Simulation summary

formula; symmetry; case; method; remark; result; measured
SO2; P212121, #19; -; HSE06+D3; -; theoretical smallest direct gap 4.784 eV; -
ordered Mg0.75Zn0.25O; C2/m, #12; -; DFT-PBEsol; -; volume 9.4 Å³/atom; -
RbAcTe2; P63/mmc; -; DFT-HSE06; -; theoretical band gap 2.62 eV; -
AlHg3La; I4mm, #107; -0.5% biaxial strain in the (001) plane; DFT-PBEsol; -; lowest optical phonon at the zone centre (negative if imaginary) 36.06 cm⁻¹; -
ordered Hf0.5Zr0.5O2; Pc, #7; -; DFT-r2SCAN; -; theoretical smallest direct gap 4.397 eV; -
rocksalt ZnO; Fm-3m, #225; -1.5% uniaxial strain along [111]; DFT-HSE06; -; theoretical smallest direct gap 3.919 eV; unstrained ZnO (hexagonal, P63mc): band gap 3.35 eV
ordered Sc0.5Ga0.5N; P2/m, #10; +2.4% biaxial strain in the (100) plane, other dimensions held; DFT-r2SCAN; -; "energy relative to the unstrained cell 19.50 meV/atom; mean in-plane stress, positive in tension 11.76 GPa"; -
MgZn4Se2Te3; I-4m2; +2.4% uniaxial strain along [001], other dimensions held; HISS+SOC; -; theoretical smallest direct gap 2.009 eV; -
ZnMg3Hg2S6; Cm, #8; -; DFT-HSE06; -; theoretical band gap 2.04 eV; -
IrNb5; Cmmm, #65; -; optB88-vdW; -; formation energy -0.26 eV/atom; -
SnTlAgCl6; P312, #149; -; DFT-PBEsol; -; "elastic constant C33 16.71 GPa; elastic constant C44 7.79 GPa; highest zone-centre vibration of the computed cell 281.6 cm⁻¹; Poisson's ratio (Hill average) 0.370; longitudinal speed of sound in a polycrystal 2.478 km/s; transverse speed of sound in a polycrystal 1.125 km/s"; -
Mg6SrBa2N6; P-31m, #162; -; DFT-PBEsol; -; static dielectric constant 26.3; -
Zn2MgCaBa2Se6; C2/m, #12; -; DFT-PBEsol; doubtful: the cell and its end members may not have kept one structure; energy of mixing from BaCaZnSe3 and BaMgZnSe3 in the Cmcm structure -0.433 meV/atom; -
PbAl4Sb4S; R3m; -; HISS; -; electron effective mass 0.49 m_e; -
AlLiSiO4; I-4, #82; -; PET-MAD-S 1.6 (machine-learned potential); -; "elastic constant C44 60.77 GPa; Poisson's ratio (Hill average) 0.226; longitudinal speed of sound in a polycrystal 6.891 km/s; transverse speed of sound in a polycrystal 4.101 km/s; elastic Debye temperature 599.0 K"; -
Ti2Pd2NiCuZn2; P-4m2; -; DFT-r2SCAN; -; formation energy -0.42 eV/atom; -
Al2AuY; Cmcm, #63; -; DFT-PBEsol; -; bulk modulus 105 GPa; -
Ru3Mo3N4; P4mm; on the lattice of Nb3Mo3N4; DFT-r2SCAN; -; theoretical band gap 0.00 eV; -
La4N2Te3; C2/c; on the lattice of La4N2Se3; DFT-HSE06; without LO-TO splitting; highest zone-center phonon 543 cm-1; -
VNaK2O8; I-42m, #121; -; DFT-HSE06; -; theoretical band gap 3.03 eV; -
BiTaNa2O6; R3, #146; +0.8% biaxial strain in the (10-10) plane; DD-r2SCANH; -; theoretical smallest direct gap 3.450 eV; -
ordered Ba0.25Sr0.75PtNi; Pmm2, #25; -; MACE-MPA-0 (machine-learned potential); -; "shear modulus (Hill average) 37.62 GPa; Young's modulus (Hill average) 98.80 GPa; highest zone-centre vibration of the computed cell 173.7 cm⁻¹; energy of mixing from SrPtNi and BaPtNi in the Imma structure 9.955 meV/atom; Poisson's ratio (Hill average) 0.313; longitudinal speed of sound in a polycrystal 3.679 km/s"; -
AgYSr2Se4; P2/m, #10; -; DFT (LDA); -; electron effective mass 0.43 m_e; -
AuAg2Rb3Cl6; C2/m, #12; -; DFT-HSE06; -; bulk modulus 9 GPa; -
ZrSc2SrO6; P-3m1, #164; -; DFT-HSE06; -; theoretical smallest direct gap 4.849 eV; -
ordered K0.5Li0.5TlO; Cm, #8; -; r2SCAN+D3(BJ)-ATM; without LO-TO splitting; highest zone-center phonon 445 cm-1; -
GaScRb2Br6; R-3, #148; -; vdW-DF3-opt1; -; lowest optical phonon at the zone centre (negative if imaginary) 15.37 cm⁻¹; -
CrIrAu2; P4/mmm; -; DFT (LDA); -; "density of states within about 0.4 eV of the Fermi level 0.954 states/eV per atom; spin polarisation near the Fermi level 72.62 %; largest spin moment on one atom 2.971 μB"; -
SnHgLi2SeTe3; Cm, #8; -; DFT-PBEsol; doubtful; electron effective mass 0.17 m_e; -
AuGeSb; P213, #198; on the lattice of AuSnSb; DFT-HSE06; -; lowest optical phonon at the zone centre (negative if imaginary) 47.35 cm⁻¹; -
In2Ba3O6; I4/mmm, #139; -2% biaxial strain in the (110) plane; DFT-r2SCAN; -; theoretical band gap 1.34 eV; unstrained In2Ba3O6 (tetragonal, I4/mmm): band gap 2.8 eV (powder)
Al3BP3As; Pmm2, #25; -; DFT-r2SCAN; -; volume 18.6 Å³/atom; -